Calculated properties

When Al1 N6 Sc4 Y1 (100) in C2/m (4.7 Å thin film) is calculated with PBEsol, the work function φ is 3.15 eV.

When the (101) surface of Sc3Mo4 in I4/mmm (9.4 Å film) is calculated with r2SCAN, the surface energy is 2.17 J m⁻².

We ran WC on pyrochlore Lu$_2$Sn$_2$O$_7$ (remark: doubtful: it includes the strain energy of another functional's geometry) and found that its E$_{form}$ is -2.69 eV per atom.

We ran r2SCAN on S substituting for Se in Hf5Se4 in I4/m (1 in 12) and found that its density of states N(E) averaged over approximately E$_F$ ± 0.4 eV is 0.476 states/eV per atom.

We ran PBEsol on Cs1 Na2 S4 Ta1 in I$\bar{4}$2m and found that its electron band mass is 1.02 m_0.

We ran HSE06 on P incorporated on the B sublattice in B2 Fe1 Ta2 in P4/mbm (1 in every 12 substituted) and found that its substitution energy is 0.45 eV.

We ran r2SCAN on the neutral O interstitial in Cl3 Cu1 Rb1 in I4/mmm (vs. pure elements, 30 atoms/cell) (remark: doubtful: the cells may be in different spin or electronic states, so their differences needn't come from the stated change) and found that its defect formation enthalpy ΔH$_f$ is 0.67 eV.

When Co1 Cu4 Ni1 (010) in Cm (6.1 Å thin film) is calculated with PBEsol, the work function φ is 4.61 eV.

We ran PBEsol on Ag1 Ga1 Te2 in I$\bar{4}$2d and found that its elastic stiffness constant C$_{44}$ is 24.92 GPa, its Poisson's ratio ν$_H$ in the Hill approximation is 0.336, its polycrystalline longitudinal sound velocity is 3.521 km s⁻¹, its transverse elastic wave velocity in the polycrystal is 1.749 km s⁻¹ and its Debye temperature Θ$_D$ from the average sound velocity is 188.6 K. When it is measured, the longitudinal speed of sound is 2.99 km/s and the Debye temperature is 212 K (chalcopyrite).

When Ti substituting for Sc in Mg2ScTaO6 in R3 (1 in 4) is calculated with AM05 (remark: doubtful: it includes the strain energy of another functional's geometry), the substitution energy is 2.26 eV.

We ran r2SCAN on Ca1 Cd2 O4 Sn1 in Pmm2 and found that its direction-averaged hole mass m$_h$ (harmonic mean) is 1.431 m_0.

When CdHgZn2Se4 in Pm is calculated with HSE12s (remark: doubtful), the direction-averaged hole mass m$_h$ (harmonic mean) is 0.298 m_0.

We ran PET-OMat-S+D3(BJ) (machine-learned potential) on Cl6 In1 Tl1 in C2 and found that its atomic volume is 27.6 A^3/atom.

We ran r2SCAN+D3(BJ) on Sc substituting for Hf (8-fold site) in Hf3GeO8 in I-42m (1 in 12) (remark: doubtful: the moment doesn't fit the electron count, so bands are partly filled on this k-mesh) and found that its calculated widest band gap in the vicinity of the Fermi level is 5.123 eV and its calculated occupied-unoccupied gap is 0.000 eV.

We ran r2SCAN on Cd incorporated on the In sublattice in Ag2 In1 S1 Se2 in Cc (1 in every 6 substituted) and found that its density of states N(E) averaged over approximately E$_F$ ± 0.4 eV is 0.558 states/eV per atom.

We ran r2SCAN on Ba2Pd4CuSn3 in P-4m2 and found that its unit-cell edge length a is 4.660 Å and its lattice parameter c is 10.82 Å.